Calculations on LiCuMgSiS4 in Pc, #7 with r2SCANh yield a net moment of 0.00 μB/atom. Calculations on Cs3Zr7BCl20 in R-3c, #167 with HSE yield a theoretical least direct gap of 1.94 eV. With r²SCAN, we obtain for Ni4GeAs(2 1 0) in P2_1/m, #11 (no spin) a surface energy of 1.07 J/m2. Calculations on copper(I) sulfide (Cu2S) in P3_121, #152 (no spin) with r²SCAN yield a theoretical least direct gap of 0.38 eV. In experiments on Cu2S (monoclinic low chalcocite, P21/c), the smallest direct gap is 1.47 eV (nanostructure, film, UV-visible reflectance). With HSE, we obtain for Tl2TiO3 in Pnma a theoretical band gap of 2.82 eV. With r²SCAN, we obtain for AcNiC2 in Amm2, #38 a net moment of 0.00 μB/atom. With r2SCAN+rVV10, we obtain for CsNi3Ge3Si(0001) in R-3m, #166 (no spin) a work function of 1.86 eV. Calculations on Ca13Bi3Se4I9 in R3, #146 with r²SCAN yield a shear modulus of 16 GPa and a Young's modulus of 40 GPa. Calculations on the (001) surface of orthorhombic LaYO3 in Pnma with r²SCAN yield a surface energy of 1.17 J/m2. Calculations on Pd2Al(1 1 0) in I4/mmm, #139 with r²SCAN yield a surface energy of 1.53 J/m2. Calculations on YSc2O4 in Pnma, #62 with r²SCAN yield an energy of formation of -3.61 eV/atom. With r2SCAN+rVV10, we obtain for Ir2Te3Se3(1 0 0) in Fdd2, #43 an ionization energy of 4.71 eV.